Computed values

crystal	space group	case	theory	result	observed
CaSeO4 (calcium selenate)	I41/amd	-	r2SCAN	crystal density 3.690 g cm⁻³; average nearest-neighbor distance 1.768 Å; a 7.219 Å; c lattice constant 6.323 Å; mean distance between the calcium site and the 8 closest atoms 2.442 Å	CaSeO4 (tetragonal, I41/a): density = 3.93 g/cm³
In3Pd2	P-3m1	uniaxial [11-20] strain of -1%	r2SCAN	crystal density 9.298 g cm⁻³; average nearest-neighbor distance 2.750 Å; distance from indium to the closest atom in its first coordination shell 2.744 Å; longest In–X distance (X = first-shell neighbor) 3.311 Å; mean transverse strain ε_trans 0.339 %	-
Au2GdSi2	I4/mmm	-	PBEsol	crystal density 11.11 g cm⁻³; average nearest-neighbor distance 2.571 Å; a 4.229 Å; c lattice constant 10.15 Å; mean distance between the gadolinium site and the 16 closest atoms 3.253 Å	a = 4.243, c = 10.165 Å (diffraction)
AgPdTi2	Fm-3m	-	r2SCAN	crystal density 7.720 g cm⁻³; average nearest-neighbor distance 2.787 Å; a 6.437 Å; mean distance between the titanium site and the 8 closest atoms 2.787 Å	-
PtS3Se5Sn2W	Pm	-	rVV10	crystal density 6.355 g cm⁻³; average nearest-neighbor distance 2.523 Å; a 5.610 Å; cell parameter along the b axis 3.720 Å; c lattice constant 13.88 Å; lattice angle β of the conventional cell 92.87 °	-
Ag5Ti	P-62m	-	r2SCAN	crystal density 9.550 g cm⁻³; average nearest-neighbor distance 2.838 Å; a 4.949 Å; c lattice constant 4.814 Å; mean distance between the titanium site and the 12 closest atoms 2.881 Å	-
AsGaInP	P-4m2	-	r2SCAN	crystal density 4.986 g cm⁻³; average nearest-neighbor distance 2.476 Å; a 4.076 Å; c lattice constant 11.64 Å; mean distance between the phosphorus site and the 4 closest atoms 2.479 Å	-
Cr2Ga	I4/mmm	-	r2SCAN	crystal density 7.847 g cm⁻³; average nearest-neighbor distance 2.447 Å; a 2.951 Å; c lattice constant 8.443 Å; mean distance between the gallium site and the 14 closest atoms 2.710 Å	-
MgS (magnesium monosulfide)	R3m	-	r2SCAN	crystal density 2.062 g cm⁻³; average nearest-neighbor distance 2.451 Å; a 4.011 Å; c lattice constant 58.63 Å; mean distance between the magnesium site and the 4 closest atoms 2.452 Å	MgS (cubic, Fm-3m): density = 2.68 g/cm³ (298 K)
AuPt6Sb	Fm-3m	-	r2SCAN	crystal density 19.12 g cm⁻³; average nearest-neighbor distance 2.838 Å; a 8.028 Å; mean distance between the gold site and the 12 closest atoms 2.838 Å	-
CaGeIn4Se8	R3m	-	r2SCAN	crystal density 5.136 g cm⁻³; average nearest-neighbor distance 2.687 Å; a 8.228 Å; c lattice constant 19.91 Å; mean distance between the selenium site and the 4 closest atoms 2.768 Å	-
Mo2N3Zr	P4/nmm	-	r2SCAN	crystal density 8.429 g cm⁻³; average nearest-neighbor distance 2.178 Å; a 3.065 Å; c lattice constant 13.63 Å; mean distance between the molybdenum site and the 6 closest atoms 2.207 Å	-
GaN6Sc4Y	P-3m1	-	r2SCAN	crystal density 5.024 g cm⁻³; average nearest-neighbor distance 2.253 Å; a 3.215 Å; c lattice constant 15.60 Å; mean distance between the gallium site and the 6 closest atoms 2.196 Å	-
MgIn2ZrN4	I-42m	-	HSE06	crystal density 5.632 g cm⁻³; average nearest-neighbor distance 2.098 Å; a 4.921 Å; c lattice constant 9.769 Å; mean distance between the zirconium site and the 4 closest atoms 2.070 Å	-
AsBi4Hf4Sb3	I4mm	-	r2SCAN	crystal density 10.78 g cm⁻³; average nearest-neighbor distance 2.918 Å; a 5.940 Å; c lattice constant 17.37 Å; avg. distance from As to its 5 NNs 3.024 Å; avg. distance from Sb to its 5 NNs 3.051 Å	-
Ti5Co	Cmmm	-	r2SCAN	crystal density 5.279 g cm⁻³; average nearest-neighbor distance 2.609 Å; a 4.456 Å; cell parameter along the b axis 13.71 Å; c lattice constant 3.071 Å; mean distance between the cobalt site and the 8 closest atoms 2.593 Å	-
AgAu2Cu	Immm	-	PBEsol	crystal density 15.08 g cm⁻³; average nearest-neighbor distance 2.793 Å; a 3.959 Å; cell parameter along the b axis 3.983 Å; c lattice constant 7.894 Å; mean distance between the copper site and the 12 closest atoms 2.802 Å	-
HfN4NbZr2	P3m1	-	r2SCAN	crystal density 9.148 g cm⁻³; average nearest-neighbor distance 2.244 Å; a 3.116 Å; c lattice constant 11.01 Å; mean distance between the niobium site and the 6 closest atoms 2.232 Å	-
Zr5Si	R32	-	r2SCAN	crystal density 6.258 g cm⁻³; average nearest-neighbor distance 2.988 Å; a 5.569 Å; c lattice constant 14.35 Å; mean radius of the first coordination shell around the zirconium site 3.085 Å	-
antifluorite dilithium telluride	-	(001) biaxial strain, ε = -1.5%	r2SCAN	crystal density 3.473 g cm⁻³; average nearest-neighbor distance 2.801 Å; distance from lithium to the closest atom in its first coordination shell 2.801 Å; longest Li–X distance (X = first-shell neighbor) 2.801 Å; strain component in the direction normal to (001) 0.973 %	unstrained Li2Te (fluorite, Fm-3m): density = 3.39 g/cm³ (X-ray)
Ge2SSeTe2	C2	-	PBEsol	crystal density 4.892 g cm⁻³; average nearest-neighbor distance 2.394 Å; a 11.50 Å; cell parameter along the b axis 6.073 Å; c lattice constant 5.528 Å; lattice angle β of the conventional cell 115.9 °	-
ordered Rb1.25Li0.75O	P-43m	-	HSE06	crystal density 3.416 g cm⁻³; average nearest-neighbor distance 2.693 Å; a 6.291 Å; avg. distance from Li to its 4 NNs 2.694 Å; avg. distance from Rb to its 4 NNs 2.744 Å	-
inverse Heusler Co2GaNi	-	-	r2SCAN	crystal density 8.805 g cm⁻³; average nearest-neighbor distance 2.471 Å; a 5.706 Å; mean distance between the cobalt site and the 8 closest atoms 2.471 Å	-
anatase-type tin(IV) oxide	I41/amd	-	HSE06	crystal density 6.167 g cm⁻³; average nearest-neighbor distance 2.051 Å; a 3.988 Å; c lattice constant 10.21 Å; minimum nearest-neighbour distance for Sn 2.051 Å	SnO2 (rutile, P42/mnm): density = 6.994 g/cm³
K5H4F	C2/m	-	HSE06	crystal density 1.655 g cm⁻³; average nearest-neighbor distance 2.766 Å; a 13.13 Å; cell parameter along the b axis 3.956 Å; c lattice constant 9.703 Å; lattice angle β of the conventional cell 119.5 °	-
CGe3Ta8	P422	-	r2SCAN	crystal density 14.68 g cm⁻³; average nearest-neighbor distance 2.516 Å; a 6.051 Å; c lattice constant 5.182 Å; mean distance between the germanium site and the 10 closest atoms 2.638 Å	-
CsTiO6Cl	P312	-	r2SCAN	crystal density 3.731 g cm⁻³; average nearest-neighbor distance 1.855 Å; a 4.898 Å; c lattice constant 6.688 Å; mean distance between the chlorine site and the 6 closest atoms 1.674 Å	-
Ba2Ta2O7	C2/m	-	r2SCAN	crystal density 5.692 g cm⁻³; average nearest-neighbor distance 2.004 Å; a 6.845 Å; cell parameter along the b axis 11.15 Å; c lattice constant 5.892 Å; lattice angle β of the conventional cell 103.8 °	-
Ru2SiV	P4/mmm	-	r2SCAN	crystal density 9.106 g cm⁻³; average nearest-neighbor distance 2.529 Å; a 2.922 Å; c lattice constant 6.006 Å; mean distance between the vanadium site and the 12 closest atoms 2.712 Å	-
CoV2O6 (cobalt(II) metavanadate)	C2/m	-	PBEsol	crystal density 3.796 g cm⁻³; average nearest-neighbor distance 1.725 Å; a 9.813 Å; cell parameter along the b axis 3.299 Å; c lattice constant 6.943 Å; lattice angle β of the conventional cell 91.42 °	a = 9.229, b = 3.503, c = 6.597 Å (4 K, neutron powder diffraction, on the paper's own axes)
Bi4Cl4OS3	P3m1	-	rVV10	crystal density 5.524 g cm⁻³; average nearest-neighbor distance 2.656 Å; a 8.013 Å; c lattice constant 5.893 Å; mean radius of the first coordination shell around the bismuth site 2.775 Å	-
Au2Hf6PdW3	Cmmm	-	r2SCAN	crystal density 15.80 g cm⁻³; average nearest-neighbor distance 2.860 Å; a 4.737 Å; cell parameter along the b axis 14.23 Å; c lattice constant 6.623 Å; avg. distance from Pd to its 8 NNs 2.929 Å	-